Calculated properties

| formula | space group | system | functional | remark | result | experiment |
|---|---|---|---|---|---|---|
| tetragonal tantalum boride (TaB₂) | I4₁/amd | (100)-oriented surface, 9.5 Å thick layer | HSE06 | doubtful: it includes the strain energy of another functional's geometry | γ_surf 2.61 J m-2 | - |
| rhombohedral intermetallic Ag₂Cu₃Al₂ | R3m | neutral Al vacancy (next to 6 Al and 6 Cu), supercell of 28 atoms | PBEsol | - | DOS within ~0.4 eV of E_F 0.314 states/eV per atom | - |
| rhombohedral As1 Ba2 Ge1 Pd6 | R3̄m | - | PBEsol | without LO-TO splitting | highest Γ-point phonon frequency 295 cm^-1 | - |
| tetragonal intermetallic Nb₂₃ReAl₈ | I4̄m2 | - | SOGGA11 | - | DOS within ~0.4 eV of E_F 1.186 states/eV per atom | - |
| fluorite-type SmH₂ | - | - | MACE-MPA-0 (machine-learned potential) | - | volume per atom 13.0 Å³ per atom | volume 12.95 Å³/atom (diffraction) |
| orthorhombic magnesium scandium titanium sulfide (MgScTiS₄) | Imma | neutral Sc on the Mg site, supercell of 28 atoms | HISS | - | total spin moment m_s of the cell 5 Bohr magnetons; max. atomic spin moment m_s 1.207 Bohr magnetons | - |
| CeOsSi3 | I4mm | (100) surface, 10.4 Å film | mBEEF | - | DOS within ~0.2 eV of E_F 0.917 states/eV per atom | - |
| cubic sodium lithium antimonide (NaLi₂Sb) | Fm3̄m | (110)-oriented surface, 21.5 Å thick layer | MS0 | - | CBM depth below vacuum 2.58 eV | - |
| trigonal intermetallic Sc₃Cu₂Zn | P3̄m1 | neutral Zn on the Cu site (site 1 of 3), supercell of 36 atoms | HSE06 | - | DOS within ~0.4 eV of E_F 0.548 states/eV per atom | - |
| trigonal ordered Ba₀.₅Ca₀.₅AuSb | P3̄m1 | neutral Ba vacancy, supercell size: 24 atoms, reference: pure elements | r2SCAN | - | formation energy 3.83 eV | - |
| Ta5Nb3C8 | P4/mmm | Pb substituting for Ta (site 2 of 2), 1 in 10 | SOGGA | - | DOS within ~0.4 eV of E_F 0.335 states/eV per atom | - |
| B20 RuSi | - | Ir-for-Ru substitution, with 25% iridium | HSE06 | - | calculated ε(lowest unoccupied) − ε(highest occupied) 0.000 eV | - |